TaW2MoSe8 (space group #156) by DFT (PBEsol) → average DOS within approximately ±0.4 eV of the Fermi level 0.200 states/eV per atom
GeC7 (space group #215) by GFN1-xTB (tight binding) → hardness (Vickers, empirical estimate) 42.38 GPa, longitudinal sound velocity vl (polycrystalline) 12.89 km s⁻¹, vt (polycrystal) 7.846 km s⁻¹, θD from elastic constants 1340 K
LaAuO2 (space group #166), at 10 GPa by DFT (PBEsol) → lattice parameter a 3.730 Å, c 17.41 Å, theoretical density 8.739 g/cc, average nearest-neighbor distance 2.054 Å
Ba2SnTiO6 (space group #123) by DFT (PBE) → lattice parameter a 4.119 Å, c 8.197 Å, theoretical density 6.414 g/cc, average nearest-neighbor distance 2.192 Å, shortest bond length from O to its first coordination sphere 1.969 Å, longest O bond length in the first coordination shell 2.130 Å
ScYAl2O6 (space group P-3m1), -0.8% biaxial strain in the (11-20) plane by DFT (PBEsol) → volume 10.9 Å^3/atom
ordered In0.8Ga0.2Bi (space group #160), +2.25% biaxial strain in the (0001) plane by PBE+D3(BJ) → total energy per atom referenced to zero strain 7.366 meV/atom, average in-plane stress (tensile positive) 1.328 GPa
Ca2SnVO6 (space group #123) by DFT (PBEsol) → formation energy -2.43 eV/atom
PdCoNi (space group P-6m2) by LDA (VWN) → average DOS within approximately ±0.2 eV of the Fermi level 1.365 states/eV per atom, mean magnitude of the group velocity on the Fermi surface 2.025 10⁵ m/s, spin polarization near EF -79.12 %, largest atomic spin magnetic moment 1.911 μB
Ce2O2Te (space group #139) by DFT (PBE) → lattice parameter a 4.046 Å, c 12.88 Å, theoretical density 6.929 g/cc, average nearest-neighbor distance 2.583 Å [lab value: a = 4.071, c = 12.904 Å (diffraction)]
Hf2Nb2Si3Ge (space group #6) by DFT (PBE) → average DOS within approximately ±0.2 eV of the Fermi level 0.501 states/eV per atom
GaS (space group R-3m) by PBE+D4 → ΔE (vs. P63/mmc phase) 4.90 meV/atom
GeSe, freestanding sheet, -0.8% biaxial strain in its plane by MS2 → ionization energy 4.34 eV
corundum V2O3 (space group R-3c) by DFT (PBEsol) → volume 9.4 Å^3/atom [lab value: volume = 9.91 Å³/atom (diffraction)]
Pd3P (space group #62), +1.6% uniaxial strain along [010] by r2SCAN meta-GGA → average DOS within approximately ±0.4 eV of the Fermi level 0.363 states/eV per atom, total energy per atom referenced to zero strain 1.337 meV/atom, uniaxial stress (+ tensile, − compressive) 1.845 GPa
ordered Hf0.5Zr0.5O2 (space group #88), +1.6% uniaxial strain along [001], other dimensions held by DFT (PBE) → average nearest-neighbor distance 2.070 Å, shortest bond length from O to its first coordination sphere 2.070 Å, longest O bond length in the first coordination shell 2.072 Å
ScGe2SbSe5 (space group #156) by GLLB-SC (remark: doubtful) → electron effective mass 0.35 m0
TaWS4, freestanding sheet, +2.4% biaxial strain in its plane by DFT (PBE) → average nearest-neighbor distance 2.452 Å, vertical distance between the top and bottom atoms 3.083 Å, shortest bond length from Ta to its first coordination sphere 2.476 Å, longest Ta bond length in the first coordination shell 2.503 Å
ordered InP0.5As0.5 (space group #156) by PET-OMAD-S (machine-learned potential) → volume 26.8 Å^3/atom
HfN (space group #194), +2.4% uniaxial strain along [0001], other dimensions held by DFT (PBE) → average DOS within approximately ±0.2 eV of the Fermi level 0.288 states/eV per atom, total energy per atom referenced to zero strain 10.95 meV/atom, uniaxial stress (+ tensile, − compressive) 12.30 GPa
tetragonal PbTiO3 (space group #99) by GLLB-SC → reciprocal of the direction-averaged inverse hole effective mass 0.724 m0
B2 CsBr, +1.2% biaxial strain in the (110) plane by DFT (PBEsol) → static dielectric constant 8.3 [lab value: unstrained CsBr (CsCl type, Pm-3m): static permittivity = 6.5 (at 970 kHz)]
Hf2TaNb2C5 (space group #12), +1.12% shear strain between [100] and [010] by PET-OMat-S (machine-learned potential) → total energy per atom referenced to zero strain 0.994 meV/atom, tangential stress 2.420 GPa
MnCd2ZnO4 (space group #156) by DFT (PBE) → net magnetic moment μ 0.60 μ_B/atom
MnZnF4 (space group Cmmm) by DFT (PBE) → lattice parameter a 6.872 Å, b-axis length 6.919 Å, c 3.256 Å, theoretical density 4.211 g/cc, average nearest-neighbor distance 2.082 Å